Calculated properties

At the AM05 level, Ba2SmInSe5 (space group Cmc21) shows a cell volume per atom of 29.9 Å^3/atom. As measured, it has a volume of 29.67 Å³/atom (153 K, diffraction).
According to LDA, rhombohedral KIO3 (space group R3m) has a unit-cell parameter a of 6.045 Å and a lattice constant c of 7.531 Å.